Computed values

At the DFT-PBEsol level, trigonal Ag₂CoRu [P-3m1] shows an electronic density of states near the Fermi level (within about 0.4 eV) of 0.988 states/eV per atom, a spin polarization around the Fermi energy of -20.59 % and a maximum local spin moment of 1.723 μ_B.
At the RS-DDH level, Se_Mg in cubic Mg₃N₂ (sublattice concentration 1/24) shows a calculated largest gap near E_F of 2.154 eV and a calculated gap between the highest occupied and lowest unoccupied levels of 2.154 eV. As measured, undoped Mg3N2 (anti-bixbyite, Ia-3) has a band gap of 2.8 eV.
According to DFT-r2SCAN, Ti_Zr (site 1 of 3) in monoclinic Ga₂Zr₅C₃ [C2/m] (sublattice concentration 1/15) has a unit-cell edge length a of 5.758 Å, a lattice constant b of 3.324 Å, a unit cell dimension c of 16.87 Å, an average distance from the impurity site to the 6 nearest atoms of 2.331 Å and an atomic volume change ΔΩ/Ω_0 of -1.264 %.
At the PET-OMat-S (machine-learned potential) level, tetragonal ScYSi(001) surface [I4/mmm] (t_film = 7.6 Å) shows a surface energy γ of 0.73 J m-2.
At the r2SCAN+D3(BJ) level, orthorhombic Bi₂NbCaO₈ [Cmmm] shows an electronic density of states near the Fermi level (within about 0.4 eV) of 0.154 states/eV per atom.
According to DFT-PBEsol, the (010) surface of CrPt5 [Cmmm] (5.8 Å film) has a net spin moment of 0.44 μ_B/atom.
According to PET-OMat-S (machine-learned potential), RuCo2GeSi2 [P4mm] has a Voigt–Reuss–Hill shear modulus of 46.41 GPa, a VRH Young's modulus of 128.0 GPa, an elastic stiffness c11 of 270.9 GPa, an elastic stiffness c12 of 148.1 GPa, an elastic stiffness c13 of 152.0 GPa and an elastic stiffness c33 of 180.5 GPa.
At the DFT-HSE06 level, Sb_Te in trigonal Cd₂Mg₂S₃Te [P3m1] (sublattice concentration 1/4) (remark: doubtful) shows a net spin magnetic moment per cell of 0.000 μ_B and a maximum local spin moment of 0.000 μ_B.
According to DFT-r2SCAN, neutral v_Mn (site 3 of 3) in monoclinic Mn₃TeO₈ [P2] (cell size N_atoms = 24) has an electronic density of states near the Fermi level (within about 0.4 eV) of 0.086 states/eV per atom, a spin polarization around the Fermi energy of 98.25 %, a net spin magnetic moment per cell of 15 μ_B and a maximum local spin moment of 2.716 μ_B.
According to DFT-r2SCAN, orthorhombic Al₈N₂P₄SbAs [Amm2] has a V/N of 18.5 Å³/atom.
At the r2SCAN+rVV10 level, Sb_Te (site 4 of 5) in monoclinic Pt₂Hf₂Se₃Te₅ [Cm] (20% Sb doping) shows a unit-cell edge length a of 24.63 Å, a lattice constant b of 3.853 Å, a unit cell dimension c of 6.740 Å, an average distance from the impurity site to the 3 nearest atoms of 2.920 Å and an atomic volume change ΔΩ/Ω_0 of -3.302 %.
According to B3PW91, Ge substituting for Bi in LaBiO2Te [I4mm] (1 in 5) (remark: doubtful) has a net spin magnetic moment per cell of 0.000 μ_B and a maximum local spin moment of 0.000 μ_B.
According to SevenNet-0 (machine-learned potential), monoclinic Ba₆O₅F [C2/m] has a compression modulus of 57 GPa.
At the DFT-HSE06 level, MgAu2Zn5 [C2/m] shows a V/N of 16.7 Å³/atom.
According to DFT-PBEsol, hexagonal AgF [P6₃/mmc] has an enthalpy of formation of -0.87 eV per atom. Experimentally, AgF (fluorargyrite) has a formation enthalpy of -48.9 kcal/mol (298 K).
According to SG4, the (100) surface of LaRu2GeP [I4mm] (8.3 Å film) (remark: doubtful: it includes the strain energy of another functional's geometry) has a surface energy γ of 1.97 J m-2.
According to DFT-r2SCAN, Sn_Sb in hexagonal Sc₄C₂SbP [P-6m2] (sublattice concentration 1/4) has an electronic density of states near the Fermi level (within about 0.4 eV) of 0.207 states/eV per atom.
According to DFT-HSE06, N_O (site 4 of 4) in orthorhombic Ga₂SrB₂O₇ [Cmcm] (7.14% N doping) has a calculated largest gap near E_F of 2.504 eV, a calculated gap between the highest occupied and lowest unoccupied levels of 2.396 eV, a net spin magnetic moment per cell of 1 μ_B and a maximum local spin moment of 0.491 μ_B.
According to SG4, orthorhombic Ag₂CaTeSe₄(110) surface [Imma] (t_film = 14.1 Å) has a work function Φ of 4.62 eV.
At the DFT-HSE06 level, a (100)-cut slab of Pd₂SrSb₂ (thickness ~14 Å, Pt replacing the outermost Pd atoms) shows a work function Φ of 4.13 eV.
According to DFT-r2SCAN, Ti_Mg (site 2 of 2) in orthorhombic V₂Mg₃O₈ [Cmce] (sublattice concentration 1/6) has an energy of substitution of 0.08 eV.
At the DFT-r2SCAN level, triclinic Cd₃ZnHg₂S₂Se₄ [P1] shows a compression modulus of 56 GPa.
At the DFT-r2SCAN level, orthorhombic Ga₂NiCa(001) surface [Cmcm] (t_film = 17.2 Å) shows a mean distance to the closest neighbouring atom of 2.506 Å, a separation of the film's two opposite outermost atomic planes of 16.19 Å and a shortest interatomic distance of 2.363 Å.
According to DFT-HSE06, orthorhombic V₂Zn₃O₈ [Cmce] has a calculated largest gap near E_F of 4.298 eV and a calculated gap between the highest occupied and lowest unoccupied levels of 4.298 eV. Measurements on V2Zn3O8 (Cmce) find a band gap of 2.96 eV (powder, UV-vis absorption edge with integrating sphere).
According to PET-OMAD-S (machine-learned potential), rhombohedral Ga₄Zr₈B₃C [R-3m] has a V/N of 17.1 Å³/atom.
At the HSEsol level, tetragonal GaCoMn(110) surface [I4mm] (t_film = 6.3 Å) (remark: doubtful: it includes the strain energy of another functional's geometry) shows a surface energy γ of 1.67 J m-2.
According to DFT-PBEsol, Ni_Pd (site 1 of 2) in orthorhombic InPd₂ [Pnma] (sublattice concentration 1/16) has an electronic density of states near the Fermi level (within about 0.4 eV) of 0.427 states/eV per atom.
According to DFT-PBEsol, Sn_Ge in D03 Fe₃Ge (sublattice concentration 1/8) has an electronic density of states near the Fermi level (within about 0.4 eV) of 0.881 states/eV per atom, a spin polarization around the Fermi energy of -2.17 %, a net spin magnetic moment per cell of 41.35 μ_B and a maximum local spin moment of 2.591 μ_B.
According to DFT-r2SCAN, neutral Ti_Mg in rhombohedral In₃TiMg₂S₈ [R-3m] (28-atom host supercell, chemical potentials taken from the elemental phases) has a formation energy E_f of 0.91 eV.
At the HSEsol level, Nb substituting for Sc (next to 7 Ga) in Sc4PdGa3 [Pmm2] (1 in 16) shows an electronic density of states near the Fermi level (within about 0.4 eV) of 0.535 states/eV per atom.
According to rVV10, a 2D sheet of monoclinic VOF₃ [P2₁/c] (1L) has a VBM depth below vacuum of 9.88 eV.
At the r2SCAN+SOC level, tetragonal PdRhLa₄ [P4/mcc] shows an electronic density of states near the Fermi level (within about 0.4 eV) of 1.082 states/eV per atom.